Calculated properties

Within DFT-LDA, CaP₂Pt₂ in #139 is found to have a volume of 16.3 Å³/atom. Within r²SCAN, CLi₆Se in #187 (3 GPa) is found to have a volume of 12.5 Å³/atom. Measurements on InP (F-43m) find a volume of 25.03 Å³/atom (diffraction). wurtzite indium phosphide in #186 was studied in r2SCAN+rVV10, where its volume equals 25.5 Å³/atom. Within LAK, N₂VW in #25 is found to have a volume of 9.6 Å³/atom. AlAs₄B₃ in #25 was studied in r2SCAN+D3(BJ), where its volume equals 20.2 Å³/atom. Within DFT-LDA, Si₂TiZr in #59 is found to have a volume of 15.9 Å³/atom. GeSi₃ in #44 was studied in RPBE, where its volume equals 21.8 Å³/atom. Within GGA-PBEsol, AlCo3 in P-6m2 (at 20 GPa) is found to have a volume of 10.2 Å³/atom. HfCSi2Te8 in P3m1 was studied in PBE+D3(BJ), where its volume equals 53.7 Å³/atom. Within PET-OMat-S+D3(BJ) (machine-learned potential), K2Na3Ag3Se4 in Cm is found to have a volume of 26.6 Å³/atom. Within MACE-MPA-0 (machine-learned potential), AlBiO₃ in #25 is found to have a volume of 12.9 Å³/atom. Ti2CN in Pmm2 (-1.2% biaxial strain in the (100) plane) was studied in GFN1-xTB (tight binding), where its volume equals 10.0 Å³/atom. Ni2Ge in Pnma (-3% biaxial strain in the (100) plane) was studied in GGA-PBE, where its volume equals 11.9 Å³/atom. STe₅Zn₆ in #8 was studied in PET-OMat-S (machine-learned potential), where its volume equals 27.9 Å³/atom. Experiment gives Cr (Fm-3m) a volume of 12.46 Å³/atom (diffraction). fcc chromium was studied in RPBE, where its volume equals 12.1 Å³/atom. Li2TaNbO6 in R3 (-1% biaxial strain in the (0001) plane) was studied in GGA-PBEsol, where its volume equals 10.4 Å³/atom. GaAlNSb in P3m1 was studied in r²SCAN, where its volume equals 19.1 Å³/atom. Within GGA-PBE, CNTi₂V₂ in #6 is found to have a volume of 11.7 Å³/atom. As measured, Na (P63/mmc) has a volume of 37.81 Å³/atom (5 K, diffraction). hexagonal close-packed sodium was studied in r²SCAN, where its volume equals 37.2 Å³/atom. Within PET-OMat-S (machine-learned potential), C₅Si₄Sn in #119 (5 GPa) is found to have a volume of 11.2 Å³/atom. GaIn₃Te₄ in #156 was studied in MACE-MPA-0+D3(BJ) (machine-learned potential), where its volume equals 33.8 Å³/atom. TiAl (titanium aluminide) in #187 (+1.6% (112̄0) biaxial strain) was studied in GGA-PBEsol, where its volume equals 16.6 Å³/atom. Within r²SCAN, C₂In₂Na₃Zr₃ in #115 is found to have a volume of 19.9 Å³/atom. Ge₃Si₅ in #215 (-1.2% (111) biaxial strain) was studied in GGA-PBE, where its volume equals 21.1 Å³/atom.